Al₃InO₈Zn₂ in R3̄m, rhombohedral, P = 8 GPa / DFT-PBEsol / calculated Eg: 2.95 eV
Ga₃InN₄ in Amm2, orthorhombic / DFT-PBE / lattice parameter a: 3.302 Å / unit-cell parameter b: 6.620 Å / unit-cell edge length c: 9.381 Å / crystallographic density Dx: 6.154 g cm⁻³ / average nearest-neighbor distance: 1.991 Å / shortest N nearest-neighbour distance: 1.940 Å
2H-SiC in P63mc, -0.5% uniaxial strain along [0001] / GFN1-xTB (tight binding) / E_strained − E_unstrained: 0.398 meV per atom / tension-positive uniaxial stress: -2.248 GPa
As₂Ga₃P in Cc, monoclinic / DFT-PBEsol (remark: doubtful: it includes the strain energy of another functional's geometry) / energy relative to the Imm2 ordering: -0.518 meV per atom
SrIr2 in Fd-3m, -1% biaxial strain in the (001) plane / DFT-PBE / DOS near EF (about ±0.2 eV): 1.002 states/eV per atom
MoO₆Se in P4/mmm, tetragonal, P = 2.5 GPa / SCAN / DOS near EF (about ±0.2 eV): 0.388 states/eV per atom
KScHf2O6 in P4/mmm / DFT-PBEsol (remark: doubtful) / me*: 0.86 m0
HfIr₂NiSi₄ in Pm, monoclinic, biaxial ε∥ = +0.8%, (010) plane / DFT-PBEsol / DOS near EF (about ±0.2 eV): 0.520 states/eV per atom
S₅Se₃Sn₄ in P3m1, trigonal / DFT (LDA) / calculated Eg: 0.39 eV [experiment: SnS1.25Se0.75 (alloy, P-3m1): optical gap = 1.71 eV (300 K, piezoreflectance)]
AuPt in P6̄m2, hexagonal, ε_biax = +2.25% in the (0001) plane, all other strains zero / EAM (force field) / E_strained − E_unstrained: 20.86 meV per atom / direction-averaged in-plane stress σip (positive for tension): 8.400 GPa
Ge₂HfO₈Sn in I4̄, tetragonal / AM05 (remark: doubtful: it includes the strain energy of another functional's geometry) / formation energy: -2.06 eV per atom
OP₂V₄ in P6̄m2, hexagonal / PET-OMat-S (machine-learned potential) / second-order elastic constant C44: 62.97 GPa
Ga₈S₂Se₃Te₃ in Pm, monoclinic / PBE+D3(BJ) / me*: 0.12 m0
AsB₂Sb in P4̄m2, tetragonal / DFT-PBEsol (remark: without LO-TO splitting) / top zone-centre optical mode: 674 cm^-1
HfS₂TaTe₂, two-dimensional (2D) nanosheet, -0.5% equibiaxial in-plane strain / DFT (LDA) / DOS near EF (about ±0.2 eV): 0.525 states/eV per atom / E_strained − E_unstrained: 0.559 meV per atom / mean in-plane stress (σxx + σyy)/2 (negative in compression): -0.401 N/m
Fe₂SSe in P6̄m2, hexagonal / DFT-PBE / average volume per atom: 13.3 Å³/atom
FeB-type BMn in Pnma, orthorhombic, biaxial ε∥ = +1.5%, (001) plane / SevenNet-0 (machine-learned potential) / average volume per atom: 8.5 Å³/atom [experiment: unstrained BMn (Pnma): volume = 8.58 Å³/atom (diffraction)]
NaAgPdH4 in I-4m2 / PET-OMAD-S (machine-learned potential) / average volume per atom: 10.7 Å³/atom
NbO₄Sc in P4̄m2, tetragonal / DFT-PBEsol / reciprocal of the direction-averaged inverse hole effective mass: 1.336 m0
Co₆TaTi in P4/mmm, tetragonal, uniaxial [100] strain of -1.5% / DFT-PBEsol / DOS near EF (about ±0.2 eV): 1.123 states/eV per atom / E_strained − E_unstrained: 1.967 meV per atom / tension-positive uniaxial stress: -3.494 GPa
Cs2Sn2Cl3Br3 in Pmm2, +2.4% biaxial strain in the (001) plane, other dimensions held / DFT-PBEsol / reciprocal of the direction-averaged inverse hole effective mass: 0.105 m0 / E_strained − E_unstrained: 5.545 meV per atom / direction-averaged in-plane stress σip (positive for tension): 0.977 GPa
h-BN in P63/mmc / GW (G0W0 from PBEsol) / calculated smallest direct gap: 5.140 eV [experiment: BN (hexagonal (layered), P63/mmc): smallest direct gap = 6.42 eV (film, 300 K, photocurrent excitation spectroscopy)]
B1 GdN, biaxial ε∥ = -0.5%, (110) plane / PET-OMat-S (machine-learned potential) / wavenumber of the lowest-lying optical phonon at the Brillouin zone centre (negative if imaginary): 66.10 cm^-1
CsK3Se6 in Cm / PET-MAD-S 1.6 (machine-learned potential) / average volume per atom: 33.1 Å³/atom